ZnZr$_{2}$Sb$_{3}$ in P$\bar{4}$m2 by r²SCAN -> E$_{form}$ -0.59 eV/atom
CoMnP in Pnma, (101) surface plane by r²SCAN -> work function 4.15 eV
ScTi2Ir2 in I4/mmm by r²SCAN -> ρ$_{calc}$ 9.47 g/cm^3, energy above the lowest-energy combination of other phases 131 meV per atom, cohesive energy E$_{c}$ 6.32 eV/atom, DOS at E$_{F}$ 1.07 per eV per atom
Ga$_{16}$Ru$_{7}$Sc$_{6}$ in Fm$\bar{3}$m by r²SCAN -> net spin moment 0.00 μ_B/atom
InNaS$_{2}$ in R$\bar{3}$m, neutral V$_{S}$ defect by r²SCAN+rVV10 -> M$_{tot}$(with vacancy) − M$_{tot}$(pristine) 0.00 Bohr magnetons
Hf$_{3}$N in R$\bar{3}$c, P$_{i}$ defect by r²SCAN -> binding energy of a single interstitial P atom 0.81 eV, V(host + one P atom) − V(host) 14.9 Å^3, change in total magnetic moment of the cell on adding one P atom 0.00 Bohr magnetons
Ga$_{3}$AsTe$_{3}$ in Cm by r²SCAN+rVV10 -> E$_{form}$ -0.38 eV/atom
CdMgGe$_{2}$N$_{4}$ in Pc by the study of doping limits (r²SCAN, against HSE06's band edges) -> Fermi-level limit for hole doping, measured upward from the top of the valence band 1.51 eV, n-type doping limit below the CBM -0.52 eV, higher of the two doping limits, each measured into the gap from its band edge 1.51 eV
SrLu2O4 in Pnma, site: Sr by an estimate of Ce³⁺'s light (r²SCAN+U ΔSCF and a learned potential's force constants, scaled to measurement) -> estimated photon energy of 5d → 4f emission from trivalent cerium 2.74 eV
K$_{5}$Br$_{4}$Cl in R$\bar{3}$m by r²SCAN+rVV10 -> V/N 34.0 Å³/atom
Ca3V4O13 in C2/c, no spin by r²SCAN -> ρ$_{calc}$ 3.08 g/cm^3, cohesive energy E$_{c}$ 5.99 eV/atom
Hf$_{2}$Si in I4/mcm, (112) surface plane by LDA -> work function 3.82 eV
Bi$_{3}$Sr$_{5}$O in Pnma by r²SCAN -> bulk modulus 33 GPa
InAu$_{6}$Cu$_{5}$ in P2/m by r²SCAN -> E$_{form}$ -0.07 eV/atom
Ba2BiNbO6 in R-3 by HSE -> calculated E$_{g}$^dir 3.19 eV, calculated E$_{g}$^SOC 2.74 eV; vs experimental value: Ba2BiNbO6 (double perovskite, R-3): smallest direct gap = 3.24 eV (film, UV-vis transmission and reflection), band gap = 2.8 eV (film, 300 K, UV-vis-NIR absorption)
BaSiO3 in P4mm by r²SCAN+rVV10 -> ρ$_{calc}$ 5.72 g/cm^3, cohesive energy E$_{c}$ 6.06 eV/atom; vs experimental value: BaSiO3 (P212121): density = 4.4 g/cm³ (given as specific gravity)